First-principles data

compound; symmetry; case; method; remark; result; experiment
ordered AgCl0.75Br0.25; P4/mmm; -; DFT-LDA; doubtful: it includes the strain energy of another functional's geometry; formation energy per atom -0.34 eV atom⁻¹; -
awaruite (Ni3Fe); -; uniaxially strained by +0.5% along [001]; DFT-LDA; -; magnetic moment 1.14 μB per atom; unstrained Ni3Fe (Cu3Au type, Pm-3m): saturation moment per atom = 1.2 μB (0 K, ordered state)
ordered Cu2Ge0.5Si0.5O4; I-4; -; MACE-MPA-0 (machine-learned potential); -; "arithmetic mean of the Voigt and Reuss shear moduli 21.78 GPa; VRH Young's modulus 61.32 GPa; C11 130.5 GPa; C12 107.6 GPa; C13 101.9 GPa; C33 116.8 GPa"; -
Hf2TaTiN4; Cmmm; -; PET-OMat-S (machine-learned potential); without LO-TO splitting; highest-frequency Γ mode without LO–TO splitting 573 cm^-1; -
Hf2Zr2AuCu; C2/m; -4.5% (010) biaxial strain, out-of-plane dimension fixed; GGA-PBEsol; -; theoretical bandgap energy 0.00 eV; -
ordered W0.75Mo0.25Te2; Pmm2; +1.5% equibiaxial strain in (010); rev-vdW-DF2; -; "longest Mo bond length in the first coordination shell 2.745 angstrom; strain component in the direction normal to (010) -0.762 %"; -
SiC; P-6m2; -; rev-vdW-DF2; without LO-TO splitting; highest-frequency Γ mode without LO–TO splitting 999 cm^-1; SiC (3-layer polytype, F-43m): highest zone-centre phonon = 795 cm⁻¹ (Raman)
Zr2N2O; I4/mmm; -; MACE-MPA-0 (machine-learned potential); -; V/N 18.3 Å^3/atom; -
NbWMo2S8; Pmm2; -; GFN1-xTB (tight binding); without LO-TO splitting; highest-frequency Γ mode without LO–TO splitting 426 cm^-1; -
In3GaO6; R3; -2.4% biaxial strain in the (0001) plane, other dimensions held; GGA-PBEsol; -; "mean NN distance 2.009 angstrom; shortest O nearest-neighbour distance 1.936 angstrom; longest O bond length in the first coordination shell 2.229 angstrom"; -
ZrSn3O8; P2; -; B3LYP; -; theoretical bandgap energy 4.07 eV; -
Ti2CSn MAX phase; P6_3/mmc; -; GGA-PBE; without LO-TO splitting; highest-frequency Γ mode without LO–TO splitting 603 cm^-1; -
Ta2PSbS2; Cm; +2.25% [010]/[100] shear strain; GGA-PBEsol; -; theoretical bandgap energy 0.00 eV; -
wurtzite SiGe; P63mc; -; r²SCAN; -; V/N 21.4 Å^3/atom; -
Al2O3; R-3; -; PBE0; -; theoretical min. direct gap 8.526 eV; Al2O3 (α (corundum), R-3c): band gap = 9.0 eV (approximate value)
In3BN4; Cm; -; PET-MAD-S 1.6 (machine-learned potential); -; formation energy per atom -0.01 eV atom⁻¹; -
AlIn2Ga3As6; Cm; +2.4% [001]/[010] shear strain; GGA-PBEsol; -; "mean NN distance 2.473 angstrom; shortest As nearest-neighbour distance 2.419 angstrom; longest As bond length in the first coordination shell 2.618 angstrom"; -
Ge2SiN4; P2_1/m; -1.5% equibiaxial strain in (001); GGA-PBE; -; "lattice parameter a 7.819 angstrom; unit cell dimension b 2.999 angstrom; unit-cell edge length c 8.006 angstrom; D_calc 4.635 g cm⁻³; mean NN distance 1.778 angstrom; shortest Ge nearest-neighbour distance 1.825 angstrom"; -
ZrN; P6_3/mmc; using the NbN cell parameters; PET-OMat-S (machine-learned potential); -; "arithmetic mean of the Voigt and Reuss shear moduli 179.0 GPa; VRH Young's modulus 458.5 GPa; C11 611.4 GPa; C12 229.4 GPa; C13 206.6 GPa; C33 628.9 GPa"; "unstrained ZrN (Fm-3m): shear modulus = 160 GPa; unstrained ZrN (fcc, Fm-3m): Young's modulus = 510 GPa"
AlMoCo6; P-6m2; -; EAM (force field); -; "C44 49.82 GPa; ν_VRH 0.381; polycrystalline longitudinal elastic wave velocity v_l 4.866 km/s; transverse acoustic velocity v_T in polycrystalline form 2.132 km/s; Debye temperature derived from elastic moduli 310.8 K"; -
ordered Cd0.25Zn0.75S; P3m1; +2.25% [0001]/[11-20] shear strain; GGA-PBE; -; "mean NN distance 2.376 angstrom; shortest Zn nearest-neighbour distance 2.349 angstrom; longest Zn bond length in the first coordination shell 2.393 angstrom"; -
In2Al2NSb3; R3m; -; DFT-LDA; -; density of electronic states g(E) within roughly 0.2 eV on either side of the Fermi level 0.224 states/eV per atom; -
TaWCN; R3m; -; MACE-MPA-0 (machine-learned potential); -; formation energy per atom -0.47 eV atom⁻¹; -
BN; P-6m2; -; vdW-DF; -; lowest ω_opt(Γ) (< 0 if imaginary) 45.47 cm^-1; -
NaCl-type SmO; -; at 12 gigapascals; LAK; -; V/N 15.2 Å^3/atom; SmO (Fm-3m) at ambient pressure: volume = 15.52 Å³/atom (diffraction)
Al4P2AsSb; Pmm2; -1.5% uniaxial strain along [001]; r²SCAN; -; theoretical bandgap energy 0.93 eV; -
KLaAsCl; R3m; -; PET-OMAD-S (machine-learned potential); -; incompressibility 28 GPa; -
GaSb; R-3m; -; rev-vdW-DF2; -; density of electronic states g(E) within roughly 0.2 eV on either side of the Fermi level 0.049 states/eV per atom; -
cubic LaAlO3; Pm-3m; -; GGA-PBEsol; -; V/N 10.8 Å^3/atom; volume = 11.08 Å³/atom (diffraction)
ordered Sn0.25Ge0.25Si0.5O2; P3; -; GGA-PBEsol; -; V/N 18.1 Å^3/atom; -
Au4O3S3; C2; -; HSE06@PBE; -; theoretical min. direct gap 1.496 eV; -
FeCoNi2; Pmm2; -3% equibiaxial strain in (001); r²SCAN; -; magnetic moment 1.46 μB per atom; -